Simulation summary

| compound | space group | case | theory | V/N [Å^3/atom] | experiment |
|---|---|---|---|---|---|
| Zr3WMo2N6 | P3m1 | at 15 GPa | PBE | 10.7 | - |
| LiAgIn2Te4 | I-4 | - | PBE | 34.4 | - |
| cubic caesium hexafluoroaluminate | - | - | r2SCAN | 19.9 | volume = 20.26 Å³/atom (diffraction) |
| tin(IV) oxide | P3$_{1}$21, #152 | - | r2SCAN | 16.6 | SnO2 (P42/mnm): volume = 11.92 Å³/atom (diffraction) |
| 3C-gallium monophosphide | - | - | GFN1-xTB (tight binding) | 22.5 | volume = 20.24 Å³/atom (diffraction) |
| Ge$_{5}$Si$_{3}$ | P3m1, #156 | (0001)-plane biaxial strain: +3% | PET-OMat-S (machine-learned potential) | 23.6 | - |
| InGaS$_{2}$ (indium gallium sulfide) | P-6m2, #187 | - | PET-OMat-S+D3(BJ) (machine-learned potential) | 23.7 | - |
| Ru-Pt compound RuPt | P-6m2, #187 | - | AM05 | 14.1 | - |